We ran BLYP on chalcopyrite AgFeSe₂ and found that its volume is 25.8 Å³ per atom.
We ran r2SCAN+rVV10 on LiF and found that its νTO(Γ) is 331 cm⁻¹. As measured, it has a zone-centre TO phonon of 303 cm⁻¹.
When half-Heusler HoNiSb is calculated with r2SCAN0, the volume is 20.4 Å³ per atom. Experiment gives it a volume of 20.46 Å³/atom (diffraction).
We ran LDA on Os2Si3 (Pbcn) and found that its volume is 13.7 Å³ per atom. Measurements on Os2Si3 (Pbcn) find a volume of 13.74 Å³/atom (diffraction).
When C15 LaPt₂ is calculated with vdW-DF2, the volume is 22.4 Å³ per atom. Experiment gives it a volume of 19.43 Å³/atom (diffraction).
When tetragonal ScCu₂ (I4/mmm) is calculated with PBE+D3, the E_f is -0.26 eV atom⁻¹.
When CrSi (P213) is calculated with optB86b-vdW, the spin moment of chromium is 0.00 μ_B.
We ran MS2 on hexagonal Pd₂Ge and found that its a is 6.685 Å and its c-axis lattice parameter is 3.411 Å. When it is measured, a = 6.712, c = 3.408 Å (Fe2P type).
When helvite (Be₃Mn₄Si₃O₁₂S) is calculated with rev-vdW-DF2, the elastic stiffness coefficient c33 is 158 GPa, the elastic stiffness coefficient c44 is 51.0 GPa and the elastic stiffness coefficient c66 is 51.0 GPa.
When L12 TiRh₃ is calculated with revPBE+D3, the longitudinal sound speed cl is 6.52 km s⁻¹, the shear sound velocity is 3.73 km s⁻¹ and the θD is 512 K. Experiment gives TiRh3 (Pm-3m) a Debye temperature of 526 K (calorimetric).
When rhombohedral AgAsSe₂ (R3̄m) (on the r2SCAN structure) is calculated with r2SCAN0, the computed Eg is 1.04 eV. As measured, AgAsSe2 (rocksalt (B1), Fm-3m) has a band gap of 0.9 eV.
When chalcopyrite CdSnAs₂ (I4̄2d) is calculated with OFR2, the longitudinal sound speed cl is 4.01 km s⁻¹, the shear sound velocity is 2.09 km s⁻¹ and the θD is 227 K. As measured, it has a transverse speed of sound of 2.06 km/s and a Debye temperature of 228 K (chalcopyrite, ceramic, calorimetric, heat capacity).
When B2 HfRh is calculated with r2SCAN+D4, the longitudinal sound speed cl is 4.00 km s⁻¹, the shear sound velocity is 1.20 km s⁻¹ and the θD is 132 K. In the lab, HfRh (phase not stated) shows a Debye temperature of 270 K (calorimetric, annealed 3 h at 1600 C).
When monoclinic BaCuB₂O₅ (C2) is calculated with HSE06+D3, the E_f is -2.36 eV atom⁻¹.
When BaV2O6·H2O (P212121) is calculated with SCAN, the volume is 13.4 Å³ per atom.
We ran vdW-DF-cx on monoclinic Li₂In₂GeS₆ (Cc) and found that its volume is 22.3 Å³ per atom. When Li2In2GeS6 (Cc) is measured, the volume is 22.29 Å³/atom (296 K, diffraction).
When KSb5S8 (Pc) is calculated with BEEF-vdW, the a is 8.681 Å, the cell parameter along the b axis is 20.097 Å, the c-axis lattice parameter is 12.710 Å and the unit cell parameter beta is 132.71 degrees.
When Zn2GeO4 (R-3) is calculated with r2SCAN+D3, the computed minimum direct band gap is 2.76 eV. Measurements on it find a band gap of 4.68 eV.
We ran SCAN on B3 BeSe and found that its volume is 17.1 Å³ per atom.
We ran OFR2 on hexagonal MnPtGa (P63/mmc) (remark: in its own antiferromagnetic order) and found that its magnetic moment per atom is 0.00 Bohr magnetons per atom. Measurements on it find a saturation moment per atom of 1.1 μB (single crystal, 2 K, SQUID-VSM magnetometry).
When lawrencite (FeCl₂) is calculated with r2SCANh, the computed Eg is 2.47 eV.
When orthorhombic Cs₂Cd₃Te₄ (Ibam) is calculated with RPBE, the a is 7.089 Å, the cell parameter along the b axis is 13.719 Å and the c-axis lattice parameter is 16.375 Å. As measured, Cs2Cd3Te4 (Ibam) has a = 6.667, b = 13.01, c = 15.39 Å (diffraction, on the paper's own axes).
When B2 YRh (Pm-3m) is calculated with RPBE, the spin moment of rhodium is 0.00 μ_B.
When monoclinic TlAsSe₂ (P2₁/c) is calculated with RPBE (remark: it relaxed far from the starting structure), the E_f is -0.25 eV atom⁻¹.